{"compound": "Co5Fe4", "space_group": "I4/mmm", "method": "r2SCAN", "formation enthalpy [eV per atom]": -0.20}
{"compound": "CrB-type GaLa", "system": "(010) facet", "method": "r2SCAN", "surface formation energy [J m-2]": 0.55}
{"compound": "Sc5S3", "space_group": "Pnma", "method": "r2SCAN", "formation enthalpy [eV per atom]": -1.40}
{"compound": "γ-germanium nitride", "space_group": "Fd-3m", "method": "HSE06", "magnetic moment per atom [μB per atom]": 0.00}
{"compound": "yttrium metaborate", "space_group": "C2", "system": "(10-1) facet", "method": "r2SCAN", "surface formation energy [J m-2]": 0.97}
{"compound": "CrZn7Y16S32", "space_group": "P-43m", "system": "(210) facet", "method": "r2SCAN", "remark": "may be polar", "surface formation energy [J m-2]": 0.77}
{"compound": "GaAl4Sb5", "space_group": "Imm2", "method": "r2SCAN+rVV10", "bulk modulus [GPa]": 57}
{"compound": "B-tantalum pentoxide", "measured": "Ta2O5 (Amm2): band gap = 4.0 eV (powder, diffuse reflectance); Ta2O5 (phase not stated): band gap = 3.85 eV (crystalline), density = 7.8 g/cm³", "method": "HSE06", "computed minimum direct band gap [eV]": 4.92, "computed band gap with SOC [eV]": 4.70, "density [g/cm^3]": 8.73, "energy relative to competing phases [meV per atom]": 9}
{"compound": "Ba16O15Te", "space_group": "Im-3m", "method": "r2SCAN0", "formation enthalpy [eV per atom]": -2.62}
{"compound": "NaTl-type LiZn", "space_group": "Fd-3m", "system": "(331) surface", "method": "r2SCAN", "surface formation energy [J m-2]": 0.86}
{"compound": "yttrium scandate", "space_group": "Ibca", "system": "pH: 7", "method": "a Pourbaix diagram (r2SCAN, with tabulated energies of ions and oxides)", "thermodynamic driving force for aqueous decomposition at pH 7 and a potential of 1.23 V [eV per atom]": 0.13, "dissolved plus gaseous atom fraction on an O- and H-free basis (pH = 7, E = 1.23 V) [%]": 50, "volume ratio of oxygen-containing solid products to the parent phase at pH 7 and 1.23 V": 0.4}
{"compound": "YB2C2", "space_group": "P4/mbm", "method": "PBEsol", "cell volume per atom [Å³ per atom]": 10.0}
{"compound": "AuO", "space_group": "C2/m", "method": "G0W0 with spin-orbit coupling", "computed Eg [eV]": 0.74}
{"compound": "CdSiN2", "space_group": "Pna2_1", "method": "DD-RSH-CAM with spin-orbit coupling", "computed minimum direct energy gap less the fundamental gap with the dielectric-dependent range-separated hybrid DD-RSH-CAM [eV]": 0.55}
{"compound": "Pt3Te2", "space_group": "P-3m1", "method": "r2SCAN", "formation enthalpy [eV per atom]": -0.21}
{"compound": "GaIn3Sb4", "space_group": "I-42m", "system": "point defect O_i", "method": "the study of a defect (r2SCAN+rVV10, against HSE06's band edges)", "defect formation energy at mid-gap under the most favorable growth conditions [eV]": 1.75, "ΔEf of the interstitial (EF at mid-gap, μ of the pure element) [eV]": -1.55}
{"compound": "K4SrI6", "space_group": "R-3c", "system": "(21-31) surface", "method": "r2SCAN+rVV10", "remark": "perhaps lowered by a distortion", "surface formation energy [J m-2]": 0.22}
{"compound": "B2 AlGd", "method": "r2SCAN", "bulk modulus [GPa]": 62}
{"compound": "Ge4Te3Se", "space_group": "P2/c", "method": "G0W0@r2SCAN", "computed Eg^G₀W₀ [eV]": 0.52}
{"compound": "MgBe2Te3", "space_group": "Cc", "method": "r2SCAN", "density [g/cm^3]": 4.52, "energy relative to competing phases [meV per atom]": 45, "cohesive energy [eV per atom]": 3.31}
{"compound": "zinc blende gallium antimonide", "space_group": "F-43m", "system": "(110) facet", "measured": "ionisation energy = 4.76 eV (single crystal, (110) face, photoelectric threshold), electron affinity = 4.06 eV (single crystal, (110) face, photoelectric threshold minus gap)", "method": "r2SCAN+rVV10", "ionization potential (semilocal DFT) [eV]": 4.65, "EA (semi-local DFT) [eV]": 4.13}
{"compound": "rock-salt MgSe", "space_group": "Fm-3m", "method": "the study of doping limits (r2SCAN+rVV10, against HSE06's band edges)", "depth of the n-type pinning level below the bottom of the conduction band [eV]": -0.31, "p-type doping limit relative to the valence band maximum [eV]": -0.15, "larger of the n-type and p-type doping limits [eV]": -0.15}
{"compound": "Ti8Ga4CN3", "space_group": "P-3m1", "method": "r2SCAN", "computed Eg [eV]": 0.00}
{"compound": "SnZn2SiN4", "space_group": "Pmn2_1", "method": "r2SCAN", "magnetic moment per atom [μB per atom]": 0.00}
{"compound": "MoTiS3", "space_group": "P2_1/m", "system": "(10-1) facet", "method": "RPBE", "remark": "on (10−1), next to Mo and S", "DFT-RPBE energy of side-by-side H2 dissociation products [eV]": 0.59}
{"compound": "Ga2GeS", "space_group": "I-42d", "method": "r2SCAN", "magnetic moment per atom [μB per atom]": 0.00}
{"compound": "Mo6Zn7O24", "space_group": "P-1", "method": "r2SCANh", "cell volume per atom [Å³ per atom]": 13.7}
{"compound": "ThHfN2", "space_group": "R-3m", "system": "(10-17) surface", "method": "r2SCAN", "vacuum work function [eV]": 2.39}
{"compound": "GaScO3", "space_group": "C2/m", "method": "HSE06 with spin-orbit coupling where it matters, over all directions", "electron effective mass m* [m0]": 0.45}
{"compound": "Sr2CdAs2", "space_group": "Cmc21", "method": "r2SCAN", "elastic shear modulus [GPa]": 27, "elastic modulus [GPa]": 67}
{"compound": "RuTi3Zr12Pb16O48", "space_group": "P1", "system": "(101) facet", "method": "r2SCAN", "remark": "perhaps lowered by a distortion", "surface formation energy [J m-2]": 0.90}
{"compound": "BeY2CaO5", "space_group": "Pna2_1", "method": "r2SCAN", "magnetic moment per atom [μB per atom]": 0.00}